Calculated properties

compound	space group	system	functional	remark	result	experimental value
SnVS4	P2/m, No. 10	+0.75% (100) biaxial strain	PBE+D3(BJ)	not the ground state	net magnetic moment 0.00 μB per atom	-
MgBaNa2P2O8	P-3, No. 147	-	GGA-PBE	-	lattice constant a 5.352 Å; lattice constant c 7.069 Å; density 3.764 g/cm³; mean distance to the nearest neighbour 1.805 Å; shortest distance from O to its first shell of neighbours 1.538 Å; longest distance from O to its first shell of neighbours 1.562 Å	a = 5.304, c = 6.992 Å (diffraction)
LiNbO3-type SnMnO3	-	-	PET-OMat-S (machine-learned potential)	-	bulk modulus 152 GPa	SnMnO3 (perovskite structure, Pnma): bulk modulus = 196 GPa (powder, isothermal, zero-pressure value from 7-20 GPa data, derivative assumed 4, static compression)
V6SnSb	Pm-3	-	GGA-PBE	-	bulk modulus 169 GPa	-
ZnMg3Ge2O8	R-3m, No. 166	-	MACE-MPA-0 (machine-learned potential)	without LO-TO splitting	highest zone-center phonon frequency 695 cm⁻¹	-
SrPbRu2O6	Pmma	Pmma order with 67% unlike pairs	GGA-PBEsol	doubtful: it includes the strain energy of another functional's geometry	energy relative to the Imm2 order 2.682 meV/atom	-
Zr3HfO8	Pmm2, No. 25	+2% (100) biaxial strain	GGA-PBEsol	-	volume 11.3 Å³ per atom	-
Ti3WO8	C222, No. 21	-	SevenNet-0 (machine-learned potential)	-	volume 12.3 Å³ per atom	-
calcite-type VBO3	-	-2.4% (0001) biaxial strain	GGA-PBEsol	-	density of states within about 0.2 eV of the Fermi level 0.386 states/eV per atom; spin polarisation near the Fermi level 100 %; largest spin moment on one atom 1.533 μB; mean in-plane stress, positive in tension -10.37 GPa	-
NbTaN2	Imm2, No. 44	[001] axis strained uniaxially by +3%	AM05	-	volume 10.9 Å³ per atom	-
Ti2SrBaO6	I4mm, No. 107	-	rigid-ion Morse (force field)	doubtful	energy relative to the Pmm2 order 5.662 meV/atom	-
LuLaO3	P3m1, No. 156	-	rSCAN	-	calculated band gap 4.62 eV	LuLaO3 (Pnma): optical gap = 5.6 eV (at an unstated temperature, on a single crystal)